First-principles data

We ran r²SCAN on Hf2GaC in P63/mmc and found that its volume is 16.2 Å³/atom.

When PrGaO3 in Pnma is calculated with r²SCAN, the volume is 11.7 Å³/atom.

When the Hf-Ga compound HfGa in Cmcm is calculated with PBEsol, the volume is 18.1 Å³/atom. Experimentally, HfGa (Pbcm) has a volume of 18.35 Å³/atom (diffraction).

When the lutetium aluminum titanium oxide Lu15AlTi8O40 in P1 is calculated with r2SCANh, the volume is 13.7 Å³/atom.